First-principles data

According to PBEsol, Nb has a phonon-limited resistivity at 300 K of 16.2 μΩ cm. As measured, it has a resistivity of 14 μΩ cm (single crystal, 300 K, dc four-lead).
At the PBE level, wurtzite ZnSe in P6_3mc, no. 186 (at 2 GPa) shows a volume of 22.8 Å³/atom. Measurements on ZnSe (P63mc) at ambient pressure find a volume of 22.39 Å³/atom (diffraction).
According to PBEsol, alpha-LiAlO2 in R-3m, no. 166 has an elastic constant C33 of 257.1 GPa, an elastic constant C44 of 65.79 GPa, a Poisson's ratio (Hill average) of 0.207, a longitudinal speed of sound in a polycrystal of 9.271 km/s, a transverse speed of sound in a polycrystal of 5.635 km/s and an elastic Debye temperature of 924.8 K. As measured, LiAlO2 (phase not stated) has a Debye temperature of 676 K (calorimetric, low-temperature heat capacity).
At the r²SCAN level, HfB2 in P6/mmm, no. 191 (on the lattice of TiB2) shows a calculated band gap of 0.00 eV. In experiments on unstrained HfB2 (phase not stated), the band gap is 0 eV (metallic, no gap).
According to PBEsol, rock-salt CaTe in Fm-3m (at 1.5 GPa) has a volume of 30.1 Å³/atom. Experimentally, CaTe (Fm-3m) at ambient pressure has a volume of 31.93 Å³/atom (diffraction).
At the PBEsol level, AlB2N3 in I-4m2, no. 119 (-0.8% biaxial strain in the (001) plane) shows a calculated band gap of 2.94 eV.
At the PBEsol level, RuS2 in P42/mnm shows a density of states within about 0.2 eV of the Fermi level of 0.364 states/eV per atom.
According to RPBE, TiMoN in R3m has a density of states within about 0.2 eV of the Fermi level of 0.574 states/eV per atom and a mean Fermi velocity of 3.598 10⁵ m/s.